DFT results

Na6PdF8 (space group Fm-3m) by HSE06 => highest Γ-point phonon frequency without LO–TO splitting (HSE06) 411 1/cm, IR intensity of the strongest mode (HSE06) 1206 km/mol per formula unit, total IR intensity per unit volume (HSE06) 11.05 km/mol per Å³, relative contribution of the most intense peak to the total infrared intensity at the HSE06 level 54 %, frequency ω of the mode with the highest IR intensity at the HSE06 level 233 1/cm
barium copper oxide (BaCu<sub>2</sub>O<sub>4</sub>) (space group #88) by HSE06 => highest Γ-point phonon frequency without LO–TO splitting (HSE06) 671 1/cm, IR intensity of the strongest mode (HSE06) 1339 km/mol per formula unit, total IR intensity per unit volume (HSE06) 39.48 km/mol per Å³, relative contribution of the most intense peak to the total infrared intensity at the HSE06 level 37 %, frequency ω of the mode with the highest IR intensity at the HSE06 level 638 1/cm
sodium copper scandium oxide (NaCu<sub>6</sub>ScO<sub>8</sub>) (space group #200) by HSE06 => highest Γ-point phonon frequency without LO–TO splitting (HSE06) 634 1/cm, IR intensity of the strongest mode (HSE06) 4104 km/mol per formula unit, total IR intensity per unit volume (HSE06) 49.46 km/mol per Å³, relative contribution of the most intense peak to the total infrared intensity at the HSE06 level 50 %, frequency ω of the mode with the highest IR intensity at the HSE06 level 549 1/cm
crednerite (MnCuO<sub>2</sub>) by HSE06 => highest Γ-point phonon frequency without LO–TO splitting (HSE06) 711 1/cm, Raman scattering efficiency of the strongest peak above 50 cm⁻¹ (HSE06) 899.0 10⁻⁹ per cm and steradian, HSE06-calculated total Raman efficiency S<sub>tot</sub> for shifts above 50 cm⁻¹ without LO lines 1366.9 10⁻⁹ per cm and steradian, HSE06 area fraction of the strongest peak in the Raman spectrum 66 %, ω of the strongest Raman mode in HSE06 711 1/cm [lab value: highest zone-centre phonon 688.7 cm⁻¹ (powder, Raman scattering)]